| compound | symmetry | system | method | remark | result | measured |
|---|---|---|---|---|---|---|
| HgTaPd | P4/nmm | on the lattice of HgHfPd | SevenNet-l3i5 (machine-learned potential) | without LO-TO splitting | top optical phonon 177 cm⁻¹ | - |
| In5Sb3Te3 | Pmm2 | - | optB88-vdW | doubtful: it includes the strain energy of another functional's geometry | energy of formation -0.16 eV per atom | - |
| iridium germanide IrGe | P4/nmm | on the lattice of NiGe | DFT-LDA | - | theoretical band gap 0.00 eV | unstrained IrGe (phase not stated): band gap = 0 eV (a metal, no gap) |
| Sr-Mg-Cu-Ga compound SrMgCuGa | R3m | - | DFT-LDA | - | energy of formation -0.19 eV per atom | - |
| Rh-Pd-Zn-Al compound RhPdZnAl | P4mm | - | HSE06 hybrid DFT | - | theoretical band gap 0.00 eV | - |
| pyrite-type PtAs2 | - | - | PET-OMAD-S (machine-learned potential) | - | bulk modulus 143 GPa | bulk modulus = 220 GPa (high-pressure equation of state) |
| hafnium zirconium tin sulfide HfZrSnS6 | P312 | - | rVV10 | - | bulk modulus 36 GPa | - |
| palladium chloride PdCl4 | I41md | - | HSE03 | - | volume 23.9 Å³ per atom | - |
| Na2LiWO3F3 | R3 | - | r2SCAN meta-GGA | - | mean electronic relative permittivity 2.472; long-wavelength refractive index (mean over directions) 1.572; birefringence (extraordinary less ordinary index) -0.105 | - |
| Sr-Pd-Zn compound SrPdZn | P-6m2 | - | r2SCAN meta-GGA | - | volume 24.0 Å³ per atom | - |
| Ba-Cu-Sn compound BaCuSn2 | R-3m | - | HSE06 hybrid DFT | - | density of states within about 0.2 eV of the Fermi level 0.298 states/eV per atom; mean Fermi velocity 7.275 10⁵ m/s | - |
| Pb3Sn2S4Se | R3m | - | r2SCAN meta-GGA | - | volume 26.4 Å³ per atom | - |
| indium telluride In2Te | R-3m | at 6 GPa | MACE-MPA-0 (machine-learned potential) | - | volume 27.4 Å³ per atom | - |
| Ge3Ga3Sb3SeS2 | P31m | - | r2SCAN+D3(BJ) | without LO-TO splitting | top optical phonon 302 cm⁻¹ | - |
| Ta-Ti compound TaTi2 | Cmmm | - | HSE06 hybrid DFT | doubtful: it includes the strain energy of another functional's geometry | energy of formation 0.19 eV per atom | - |
| BiScSb2S6 | R3m | - | SevenNet-l3i5+D3(BJ) (machine-learned potential) | without LO-TO splitting | top optical phonon 320 cm⁻¹ | - |